Crystal & Space group & System & Method & Volume [Å³ per atom] & experiment \\
\hline
LiLaTc2O6 & No. 26 & - & DFT (PBEsol) & 11.5 & - \\
KLiTe & P4/nmm & - & DFT (r2SCAN) & 30.1 & volume 30.12 Å³/atom (diffraction) \\
Sc2MnIr & No. 225 & - & DFT (r2SCAN) & 17.8 & - \\
Li5Nb3O6F2 & No. 8 & non-spin-polarized & DFT (r2SCAN) & 10.8 & - \\
potassium azide & No. 123 & - & DFT (r2SCAN) & 17.2 & KN3 (I4/mcm): volume 16.62 Å³/atom (diffraction) \\
Mn2SeS & No. 26 & - & hybrid DFT (HSE06) & 24.0 & - \\
NaCl-type thulium mononitride & - & - & DFT (r2SCAN) & 13.7 & volume 13.90 Å³/atom (diffraction) \\
LaThI6 & No. 87 & - & r²SCAN+rVV10 & 39.4 & - \\
BiSnS2 & R-3m & - & DFT (r2SCAN) & 24.8 & - \\
BiInTe3 & No. 160 & - & r²SCAN+rVV10 & 33.2 & - \\
Ba2ZrSe4 & I4/mmm & - & r²SCAN+rVV10 & 31.2 & - \\
TcGaSi & No. 129 & - & DFT (r2SCAN) & 13.5 & - \\
Mg5Be2B12 & No. 191 & - & DFT (PBE) & 9.3 & - \\
Th2IrS & R-3m & - & DFT (r2SCAN) & 25.8 & - \\
Th2OsCl2 & No. 164 & - & r²SCAN+rVV10 & 27.8 & - \\
Tl2Ni3F8 & No. 166 & - & r²SCAN+rVV10 & 15.6 & - \\
LiVO2F2 & P21/m & - & r²SCAN+U & 10.9 & - \\
TlAlTe2 & No. 140 & - & DFT (PBE) & 32.5 & - \\
Zr2BeB3 & No. 187 & - & DFT (r2SCAN) & 10.9 & - \\
Na3NbO4 & Pmn21 & - & DFT (r2SCAN) & 15.7 & Na3NbO4 (C2/m): volume 12.25 Å³/atom (300 K, diffraction) \\
Ba2Sr2Nb2O9 & No. 176 & - & r²SCANh & 16.2 & - \\
VOIBr6 & No. 2 & - & r²SCAN+D4 & 31.0 & - \\
Cr3F7 & No. 65 & - & r²SCAN+U & 13.8 & - \\
TiMn3P2 & No. 11 & - & DFT (r2SCAN) & 12.8 & - \\